Calculated properties

Zn4SSe2Te (space group I-42m), -1% uniaxial strain along [001]
functional: Stillinger-Weber (force field)
energy difference ΔE with respect to the unstrained lattice: 0.511 meV per atom
uniaxial stress σ (positive in tension): -0.691 GPa

AlB2N2P (space group I-4m2), +1.5% uniaxial strain along [110]
functional: PBEsol
remark: without LO-TO splitting
maximum zone-center phonon frequency (no LO-TO splitting): 929 cm-1

SrPbNb2O8 (space group #12)
functional: SevenNet-0 (machine-learned potential)
volume: 18.0 Å3/atom

Zr3GaN (space group #63)
functional: PET-OMat-S (machine-learned potential)
incompressibility: 136 GPa

CaCdGe (space group #129), fixed CaMgGe cell
functional: r2SCAN-L
density of states N(E) averaged over approximately EF ± 0.2 eV: 0.176 states/eV per atom

moganite (silicon(IV) oxide), +3% biaxial strain in (100), no Poisson relaxation
functional: r2SCAN
minimum optical phonon frequency ω_min at the Γ point (imaginary modes negative): 47.65 cm-1
orientationally averaged electronic relative permittivity εr,∞: 2.297
n_avg (long-wavelength limit, mean over directions): 1.516
experimental value: unstrained SiO2 (phase not stated): electronic permittivity 2.37; unstrained SiO2 (quartz, P3121): refractive index 1.553 (at 589.3 nm, 293 K)

Ag3Te (space group #221)
functional: TM
volume: 19.1 Å3/atom

Pt2CoIn (space group P4/mmm), on the lattice of Pt2AuIn
functional: r2SCAN
minimum optical phonon frequency ω_min at the Γ point (imaginary modes negative): 68.33 cm-1

BaPtPb3 (space group #107)
functional: optB88-vdW
elastic stiffness coefficient c44: 7.09 GPa
Voigt-Reuss-Hill Poisson ratio ν_VRH: 0.399
vL (polycrystal): 2.434 km/s
shear sound speed (polycrystalline): 1.000 km/s
θD from elastic constants: 105.8 K

MnCd3Se4 (space group P-42m)
functional: MACE-MPA-0 (machine-learned potential)
Voigt–Reuss–Hill shear modulus: 12.94 GPa
Young's modulus E in the Hill approximation: 35.20 GPa
Γ-point frequency of the computational cell's topmost phonon branch: 214.3 cm-1
Voigt-Reuss-Hill Poisson ratio ν_VRH: 0.360
vL (polycrystal): 3.425 km/s
shear sound speed (polycrystalline): 1.601 km/s

Mg5S3Se2 (space group #119)
functional: LDA
remark: doubtful
harmonic average of the effective mass of holes over crystal directions: 1.143 m_e

BeZn3S4 (space group #215)
functional: DD-RSH-CAM
theoretical lowest direct bandgap: 4.681 eV

Rb3AuI2 (space group #139)
functional: HISS+SOC
theoretical band gap: 3.49 eV

Al2RuCu (space group #225), fixed Ti2RuCu cell
functional: LDA
remark: without LO-TO splitting
maximum zone-center phonon frequency (no LO-TO splitting): 291 cm-1

Cd2Y (space group Fd-3m)
functional: r2SCAN
volume: 23.9 Å3/atom
experimental value: Cd2Y (P-3m1): volume 24.09 Å³/atom (diffraction)

Li2CaMgCl6 (space group #146)
functional: LDA
volume: 20.0 Å3/atom

YPdCdGe2 (space group #119)
functional: MACE-MPA-0 (machine-learned potential)
Voigt–Reuss–Hill shear modulus: 27.96 GPa
Young's modulus E in the Hill approximation: 75.97 GPa
elastic stiffness coefficient c11: 125.0 GPa
elastic stiffness coefficient c12: 69.77 GPa
elastic stiffness coefficient c13: 69.38 GPa
elastic stiffness coefficient c33: 139.4 GPa

Mo3RhPt2 (space group #123), fixed Ta3RhPt2 cell
functional: r2SCAN
remark: doubtful
unscreened plasma frequency along c: 3.934 eV

K2InCl5 (space group #5), fixed K2InBr5 cell
functional: CAM-B3LYP+SOC
theoretical band gap: 7.85 eV

Cd2Hg2ZnS5 (space group #119), (001) plane strained biaxially by -1.5%
functional: PBEsol0
theoretical band gap: 2.07 eV

zinc aluminum selenide (space group #111)
functional: HSE06
remark: doubtful: it includes the strain energy of another functional's geometry
formation enthalpy: -0.98 eV atom⁻¹

alpha-sodium aluminum dioxide
functional: MS-B86bl
theoretical band gap: 5.35 eV

Mg4ZnCdS6 (space group C2/m), at 20 GPa
functional: r2SCAN
minimum optical phonon frequency ω_min at the Γ point (imaginary modes negative): 93.02 cm-1
orientationally averaged electronic relative permittivity εr,∞: 5.878
n_avg (long-wavelength limit, mean over directions): 2.424

WV3C4 (space group #25), fixed WMo3C4 cell
functional: r2SCAN
density of states N(E) averaged over approximately EF ± 0.2 eV: 0.950 states/eV per atom